Simulation summary

cubic Sc3CuO [Pm-3m, cubic] / LDA (remark: without LO-TO splitting) / highest phonon wavenumber at q = 0 (without LO–TO splitting) 554 cm^-1
rhombohedral Cs3Rb2CuSb2 [R-3m, rhombohedral], +3% shear strain between [0001] and [11-20] / HISS / computed minimum direct energy gap 2.100 eV
orthorhombic LaPtNi [Imma, orthorhombic] / PBEsol (remark: without LO-TO splitting) / highest phonon wavenumber at q = 0 (without LO–TO splitting) 226 cm^-1
orthorhombic TaNb4Mo [Cmmm, orthorhombic] / MACE-MPA-0 (machine-learned potential) / volume per atom 17.8 A^3/atom
tetragonal TaPt [P4/nmm, tetragonal] / PBEsol / bare c-axis plasma frequency ωp,c 4.085 eV / direction-averaged ρλ 11.97 10⁻¹⁶ Ω m² / ρ0λ within the basal plane 10.12 10⁻¹⁶ Ω m² / c-axis resistivity–mean free path product 18.86 10⁻¹⁶ Ω m² / energy difference ΔE with respect to the P4/mmm phase 50.05 meV per atom / Hill-averaged Poisson ratio 0.343
tetragonal LaAg2Si2 [I4/mmm, tetragonal] / LDA / volume per atom 18.7 A^3/atom; vs expt.: volume 19.63 Å³/atom (diffraction)
In2Ga4AlN7 [Imm2] / PET-OMAD-S+D3(BJ) (machine-learned potential) / Debye temperature from elastic constants 518.6 K
orthorhombic Na2CdI4 [Cmmm, orthorhombic] / r2SCAN / ε(0) 7.5
triclinic LiInSnTe3Se [P1, triclinic] / PBE0-1/3 / computed minimum direct energy gap 3.119 eV / shear modulus (VRH average) 12.71 GPa / aggregate Young's modulus Y (VRH) 31.55 GPa / Hill-averaged Poisson ratio 0.241 / longitudinal wave velocity of the polycrystalline aggregate 2.725 km s⁻¹ / transverse acoustic velocity vT in polycrystalline form 1.592 km s⁻¹
trigonal Na2CdSTe [P3m1, trigonal], +1.12% shear strain between [1-100] and [0001] / r2SCAN (remark: without LO-TO splitting) / highest phonon wavenumber at q = 0 (without LO–TO splitting) 253 cm^-1
rhombohedral KLi2Sb [R-3m, rhombohedral] / mBEEF / hole effective mass (harmonic mean over directions) 0.367 mₑ
hexagonal HfNb2 [P-6m2, hexagonal] / LDA / average DOS within approximately ±0.2 eV of the Fermi level 1.251 states/eV per atom / Fermi velocity averaged over the Fermi surface 3.192 10⁵ m/s